Simulation summary

compound	space group	system	measured	theory	remark	result
Al	Fm-3m	at 12 GPa	Al (Fm-3m) at ambient pressure: volume = 16.41 Å³/atom (diffraction)	DFT (r2SCAN)	-	cell volume per atom 14.4 Å^3/atom
Ti	P6/mmm, no. 191	at 12 GPa	Ti (P6/mmm) at ambient pressure: C44 = 70.5 GPa (300 K, measured polycrystal stiffness); Ti (P63/mmc) at ambient pressure: Poisson's ratio = 0.345 (polycrystal), longitudinal speed of sound = 6070 m/s (298 K), transverse speed of sound = 3.12 km/s; Ti (hcp, P63/mmc) at ambient pressure: Debye temperature = 430 K	PET-OMAD-S (machine-learned potential)	-	elastic stiffness coefficient c44 42.13 GPa; Hill-averaged Poisson ratio 0.318; polycrystalline longitudinal sound velocity 6.474 km/s; polycrystalline shear wave velocity 3.346 km/s; θD from the mean sound velocity 452.6 K
NiAs-type VP	-	-	-	PET-OMAD-S (machine-learned potential)	without LO-TO splitting	highest-frequency Γ mode without LO–TO splitting 413 1/cm
rock-salt BaSe	Fm-3m	-	volume = 35.94 Å³/atom (diffraction)	vdW-DF-C09	-	cell volume per atom 35.4 Å^3/atom
ordered Ba₀.₅Sr₀.₅Al₄	Cmmm, no. 65	-	-	DFT (PBEsol)	-	ρ_calc 3.271 g/cm³; average nearest-neighbor distance 2.806 Å; cell parameter along the b axis 11.24 Å; avg. distance from Sr to its 16 NNs 3.502 Å; avg. distance from Ba to its 16 NNs 3.504 Å
tetragonal YPO₄	-	-	highest zone-centre phonon = 1056 cm⁻¹ (295 K, micro-Raman)	DFT (PBEsol)	without LO-TO splitting	highest-frequency Γ mode without LO–TO splitting 1031 1/cm
face-centered cubic Pt	-	-	longitudinal speed of sound = 4080 m/s (fcc, 293 K), transverse speed of sound = 1690 m/s (fcc), Debye temperature = 233 K (calorimetric)	PET-MAD-S 1.6 (machine-learned potential)	-	polycrystalline longitudinal sound velocity 3.473 km/s; polycrystalline shear wave velocity 1.175 km/s; θD from the mean sound velocity 159.8 K
tetragonal MgF₂	-	+2% [001] uniaxial strain	-	DFT (PBEsol)	-	strain averaged over the two transverse directions -0.561 %